Calculated properties

Ba3CoNb2O9 (space group P-3m1) by AM05 -> magnetic moment per atom 0.2 μB/atom; vs measured: saturation moment per atom = 0.1 μB (powder, in a saturating field, 0.5 K, SQUID magnetometry)
MoReGaC (space group P-3m1) by rMGGAC -> computed bandgap energy 0.0 eV
CH7N7O4 (space group Pc), under 4 GPa by rVV10 (remark: doubtful) -> orientationally averaged effective hole mass (harmonic average) 5.269 m₀
CsMg4SbAs2 (space group P4/mmm), (100) biaxial strain, ε = -1% by DSH -> computed bandgap energy 1.8 eV
PtSiGe (space group I-4) by r2SCAN meta-GGA -> mass density 9.617 g/cm3, average nearest-neighbour interatomic distance 2.506 Å, lattice constant a 5.828 Å, unit-cell parameter c 12.03 Å
S (space group Cmcm), at 4.5 GPa by r2SCAN meta-GGA (remark: doubtful) -> orientationally averaged effective hole mass (harmonic average) 0.455 m₀
Pt3CoCu6Al2 (space group Cm) by r2SCAN meta-GGA -> mean first-shell distance ⟨R⟩ for the Pt site 2.742 Å
B20 MnSi (space group P213) by DFT (PBEsol) -> lattice constant a 4.483 Å, mass density 6.119 g/cm3, average nearest-neighbour interatomic distance 2.267 Å, shortest Mn–X distance (X in the first shell) 2.267 Å, distance from manganese to the furthest atom in its first coordination sphere 2.750 Å; vs measured: a = 4.557 Å (cubic), density = 5.9 g/cm³ (given as specific gravity)
HfFeCu4 (space group F-43m) by HSE06 hybrid DFT -> magnetic moment per atom 0.3 μB/atom
Pt7Ni4 (space group P-1) by DFT (PBEsol) -> ΔH_f 0.0 eV per atom
ScNi2Pt2Au (space group Imm2), (001) biaxial strain, ε = +1.6% by HSE06 hybrid DFT -> volume 15 A^3/atom
CoAu2PdIn (space group P3m1) by r2SCAN meta-GGA (remark: doubtful: it includes the strain energy of another functional's geometry) -> ΔH_f 0.1 eV per atom
Si3Bi4 (space group P-43m) by DFT (PBEsol) -> v_L (polycrystal) 3.058 km s⁻¹, speed of sound (shear waves, polycrystal) 1.584 km s⁻¹, Debye temperature from elastic constants 169.1 K
Ti3GaC (space group Pm-3m), (001) biaxial strain, ε = +3% by HSE06 hybrid DFT -> D(E) averaged from about 0.2 eV below to about 0.2 eV above E_F 0.498 states/eV per atom, E(ε) − E(0) 29.47 meV atom⁻¹, ⟨σ_∥⟩ (tension positive) 10.46 GPa
C4N5Se3 (space group P-1), +2% equibiaxial strain in (001), other strain components zero by r2SCAN+rVV10 (remark: doubtful: the average over energy may be far from the value at the Fermi level itself, and can even change the other way) -> D(E) averaged from about 0.4 eV below to about 0.4 eV above E_F 0.190 states/eV per atom
CsInSnF6 (space group P312) by HSE06+BSE -> lowest direct exciton binding energy 1.762 eV, energy of the lowest optically active exciton 3.042 eV, BSE refractive index at 589 nm 1.808
Cs2AgSiBr5Cl (space group I4mm) by HSE06 hybrid DFT (remark: doubtful: this method may have relaxed the cell to another structure than the given one; without LO-TO splitting) -> highest Γ-point phonon frequency 328 cm⁻¹
Mg4SiGeO8 (space group F-43m), (001) biaxial strain, ε = -0.75% by r2SCAN meta-GGA -> E(ε) − E(0) 1.383 meV atom⁻¹, ⟨σ_∥⟩ (tension positive) -2.748 GPa
KLiTlAs (space group R3m) by PET-OMAD-S (machine-learned potential) -> modulus of rigidity (Hill average) 12.13 GPa, VRH-averaged elastic modulus E 30.50 GPa, C11 45.31 GPa, C12 15.80 GPa, C13 9.83 GPa, C33 31.54 GPa
C6H6O4 (space group P21), under 4 GPa by HSE06+D3 -> computed minimum direct band gap 4.441 eV, orientationally averaged effective hole mass (harmonic average) 2.349 m₀
CdZnSSe (space group P63mc), (10-10) biaxial strain, ε = -2% by HSE06 hybrid DFT -> computed minimum direct band gap 2.269 eV, E(ε) − E(0) 6.576 meV atom⁻¹, ⟨σ_∥⟩ (tension positive) -1.985 GPa; vs measured: Cd0.5Zn0.5S0.5Se0.5 (wurtzite, P63mc): band gap = 2.43 eV (film, 300 K, optical transmission)
Ti2TaC (space group P63/mmc), at 5 GPa by DFT (PBEsol) -> D(E) averaged from about 0.2 eV below to about 0.2 eV above E_F 0.888 states/eV per atom
CsKPH5 (space group Cm) by r2SCAN meta-GGA -> volume 19 A^3/atom
Sc5Pt4Ga (space group P4/mmm) by PET-OMat-S (machine-learned potential) -> modulus of rigidity (Hill average) 40.84 GPa, VRH-averaged elastic modulus E 109.8 GPa, C11 161.7 GPa, C12 102.0 GPa, C13 99.48 GPa, C33 138.3 GPa